At the GGA-PBEsol level, intermetallic AuAg₂In₂ (space group #41) (at 2 GPa) shows a cell volume per atom of 20.1 Å³ per atom.

According to PET-OMat-S+D3(BJ) (machine-learned potential), InGa₃Te₂Se₂ (space group #156) has a bulk modulus K of 29 GPa.

At the MACE-MPA-0 (machine-learned potential) level, CuPt-ordered GaAlAs₂ (space group #160) (at 1 GPa) shows a lowest zone-center optical phonon frequency (negative if imaginary) of 71.16 1/cm.

At the GGA-PBEsol level, strontium rhodium oxide (Sr₂RhO₄) (space group #139) shows a cell volume per atom of 13.4 Å³ per atom.

According to SevenNet-0 (machine-learned potential), calcium tin molybdenum oxide (CaSnMoO₆) (space group #149) has a bulk modulus K of 89 GPa.

At the MACE-MPA-0 (machine-learned potential) level, thallium cadmium tin telluride (Tl₂CdSnTe₄) (space group #121) shows a cell volume per atom of 35.2 Å³ per atom. Measurements on Tl2CdSnTe4 (I-42m) find a volume of 32.02 Å³/atom (175 K, diffraction).

According to r2SCAN+rVV10, Hf₄C₃N (space group #166) (remark: doubtful: it includes the strain energy of another functional's geometry) has a formation energy from the elements of -1.47 eV/atom.

According to EAM (force field), intermetallic PtAu (space group #187) (remark: doubtful: it relaxed to a cell whose proportions differ from the given one's by over 8%) has a Hill-averaged shear modulus G_H of 40.23 GPa, a Young's modulus (Voigt–Reuss–Hill average) of 111.6 GPa, a ΔE relative to the CuPt-type structure of 16.32 meV per atom, a Poisson's ratio (Hill) of 0.388, a longitudinal wave velocity of the polycrystalline aggregate of 3.395 km/s and a polycrystalline transverse sound velocity of 1.455 km/s.

According to GGA-PBE, intermetallic Tb₄CoCd (space group #216) has a lattice parameter a of 13.48 Å.

At the PBE+D3(BJ) level, V₂SSe₂ (space group #164) (at 4 GPa) shows a dilatation ΔV/V of -23.41 %.

According to r²SCAN, Na₆SbBi (space group #187) has a cell volume per atom of 29.9 Å³ per atom.

According to MACE-MPA-0+D3(BJ) (machine-learned potential), NiBrI (space group R3m) has a bulk modulus K of 23 GPa.

At the HSEsol level, In3GaN4 (space group P3m1) shows a calculated band gap of 0.81 eV.

According to GW (G₀W₀@PBE), MgB₂SnO₆ (space group #148) has a calculated band gap of 5.88 eV.

According to GGA-PBEsol, hafnium vanadium oxide (HfVO₄) (space group #65) ([001] axis strained uniaxially by +0.75%) has a magnetic moment of 0.17 μ_B/atom.

At the GGA-PBE level, Li₅SbO₅ (space group #12) ([001] axis strained uniaxially by +3%) shows a cell volume per atom of 10.6 Å³ per atom. Experiment gives unstrained Li5SbO5 (C2/m) a volume of 9.64 Å³/atom (diffraction).